First-principles data

formula  symmetry  system  expt.  theory  computed electronic band gap [eV]
Bi2SSb2SeTe4  Cm, no. 8  2D form, 1 layer  -  PBE0@PBE  1.82
HfNb2TiC4  C2/m  (010) surface, 7.9 Å film  -  LDA  0.00
BaS2Sn  P21/c, no. 14  (0 1 0) facet, 6.0 Å film  bulk BaS2Sn (monoclinic, P21/c): band gap 2.4 eV  PBEsol  1.94
C2NiY  Amm2, no. 38  (0 1 0) facet, 9.0 Å film  -  r²SCAN  0.00
O4SiSn  Pnc2, no. 30  -  -  r²SCAN  3.35
Hf3N8Nb5  Amm2, no. 38  -  -  r²SCAN  0.00
WMoTe4  P-6m2  -  -  HSE06  1.12
rocksalt NTi  Fm-3m, no. 225  (0 0 1) facet, 4.2 Å film  bulk NTi (rock-salt (B1), Fm-3m): band gap 0 eV (a metal, no gap)  vdW-DF  0.00
AsB2Sb  R3m, no. 160  (11-20) facet, 7.0 Å film  -  HSE06  1.01
Ge2SSe  P21/m, no. 11  -  Ge2SSe (alloy, Pnma): band gap 1.28 eV (optical absorption)  rev-vdW-DF2  0.93
sapphire (Al2O3)  -  -  band gap 8.7 eV (α, single crystal)  HSE06@PBE  7.69
Ga2In3  I4/mmm, no. 139  -  -  PBE  0.00
GeSi  P21, no. 4  -  Si0.5Ge0.5 (alloy, amorphous): optical gap 1.43 eV (film, hydrogenated a-Si,Ge:H, about 50 at.% Ge, magnetron sputtered, Tauc plot)  r²SCAN  1.14
HfO8Sn3  Immm, no. 71  -  -  HSE06  3.47
O6Se2Si  P21/c, no. 14  -  -  HSE06  5.83
AsGaInP  R3m, no. 160  (11-20) facet, 8.3 Å film  -  HSE06@PBE  1.79
Au2GaTl3  Fmm2, no. 42  -  -  PBE+D3(BJ)  0.00
O2Zr  Pca21, no. 29  (1 0 0) facet, 10.5 Å film  bulk O2Zr (phase not stated): band gap 5.8 eV (indirect)  PBE0@PBE  6.19
tetragonal C2La  I4/mmm, no. 139  (1 1 0) facet, 16.8 Å film  bulk C2La (tI6 (CaC2 type), I4/mmm): band gap 0 eV (a metal, no gap)  r²SCAN  0.00
HgSeTe3Zn3  Cm, no. 8  -  -  revPBE  0.45
B2ScV  P21/m, no. 11  (0 1 0) facet, 6.1 Å film  -  PBEsol  0.00
MgTe  -  slab cut parallel to the (110) plane, about 12 Å thick  -  HSE06@PBE  1.24
CdI2-type HfS2  -  2D form, 1 layer  bulk HfS2 (1T octahedral layered, P-3m1): band gap 1.96 eV  PBE0@PBE  2.80
Ru2N  R-3m  -  -  PBEsol  0.00
galena (PbS)  Fm-3m, no. 225  (0 0 1) facet, 11.9 Å film  bulk PbS (Fm-3m): band gap 0.4 eV (298 K)  PBE  1.44
Sb2STe2  R3m  sheet, 2 layers  -  PBE0@PBE  1.12
Te  Cmmm, no. 65  (1 0 0) facet, 9.0 Å film  bulk Te (P3121): band gap 0.34 eV (crystalline Te)  r²SCAN  0.00
LiMoNaO6Zr  R3, no. 146  -  -  GW (G0W0@PBE)  3.88
InN4Sc3  P4/mmm, no. 123  (1 1 0) facet, 11.4 Å film  -  PBE  0.91
Al2CoRh  P4/mmm, no. 123  -  -  PBE  0.00
SSeSn2  Pmc21, no. 26  2D form, 2 layers  -  HSE06@PBE  1.40
BaCaF4  R-3m, no. 166  -  -  HSE06  8.56